{"formula": "ScAl2GaO6", "sg": "R3, #146", "case": "+2.25% shear strain between [1-100] and [0001]", "xc": "MACE-MPA-0 (machine-learned potential)", "energy relative to the unstrained cell [meV/atom]": 1.392, "shear stress [GPa]": 2.018}
{"formula": "PtSe2 (platinum(IV) selenide)", "case": "sheet", "xc": "r2SCAN meta-GGA", "hole mass (harmonic mean over directions) [m_e]": 2.895}
{"formula": "GeSi6C", "sg": "Pm, #6", "case": "+3% biaxial strain in the (010) plane, other dimensions held", "xc": "PET-OMat-S (machine-learned potential)", "energy relative to the unstrained cell [meV/atom]": 22.75, "mean in-plane stress, positive in tension [GPa]": 6.364}
{"formula": "ordered Cd0.5Hg0.5I2", "sg": "C2/m, #12", "xc": "PBE+D3(BJ)", "lowest optical phonon at the zone centre (negative if imaginary) [cm⁻¹]": 30.19}
{"formula": "PdNiSn2", "sg": "Pmc21, #26", "case": "+3% uniaxial strain along [010]", "xc": "DFT (PBEsol)", "density of states within about 0.2 eV of the Fermi level [states/eV per atom]": 0.294, "uniaxial stress, positive in tension [GPa]": 1.784}
{"formula": "Sc2Sn2S5", "case": "sheet", "xc": "WC", "ionization energy [eV]": 5.69}
{"formula": "ordered Cd0.25Zn0.75O", "sg": "Pm, #6", "observed": "Cd0.25Zn0.75O (alloy, P63mc): band gap 2.46 eV (film, near-band-edge luminescence)", "xc": "DFT (PBE)", "calculated smallest direct gap [eV]": 0.356}
{"formula": "HfN (hafnium mononitride)", "sg": "P63mc, #186", "observed": "HfN (Fm-3m): Debye temperature 421 K (calorimetric)", "xc": "RPBE", "longitudinal speed of sound in a polycrystal [km/s]": 4.772, "transverse speed of sound in a polycrystal [km/s]": 2.069, "elastic Debye temperature [K]": 281.3}
{"formula": "Ta8C5", "sg": "R-3m, #166", "xc": "DFT (PBEsol)", "remark": "doubtful: it includes the strain energy of another functional's geometry", "formation energy [eV/atom]": -0.61}
{"formula": "Mo2Ag2Cu", "sg": "I4mm, #107", "xc": "r2SCAN meta-GGA", "density of states within about 0.2 eV of the Fermi level [states/eV per atom]": 0.706}
{"formula": "K3Ta2NbO9", "sg": "P4/mmm, #123", "xc": "MACE-MPA-0 (machine-learned potential)", "remark": "without LO-TO splitting", "highest zone-center phonon frequency [cm-1]": 793}
{"formula": "Sr2RuNbO6", "sg": "P4/mmm, #123", "xc": "PW91", "volume [Å³/atom]": 13.0}
{"formula": "Co4Hf4Si7", "sg": "I4/mmm", "observed": "a = 12.73, c = 5.02 Å (Co4Zr4Ge7 type)", "xc": "DFT (PBEsol)", "lattice constant a [Å]": 12.74, "lattice constant c [Å]": 4.988, "density [g/cm³]": 9.405, "mean distance to the nearest neighbour [Å]": 2.448, "shortest distance from Hf to its first shell of neighbours [Å]": 2.685, "longest distance from Hf to its first shell of neighbours [Å]": 3.504}
{"formula": "alpha′-Ag3In", "sg": "Pm-3m", "observed": "volume 17.79 Å³/atom (diffraction)", "xc": "DFT (PBEsol)", "volume [Å³/atom]": 17.7}
{"formula": "ordered SnS0.2Se1.8", "sg": "P3m1, #156", "xc": "PBE+D3(BJ)", "hole mass (harmonic mean over directions) [m_e]": 0.665}
{"formula": "ZrTaCN", "sg": "R3m, #160", "case": "+1.5% biaxial strain in the (0001) plane", "xc": "PET-OMat-S (machine-learned potential)", "volume [Å³/atom]": 12.0}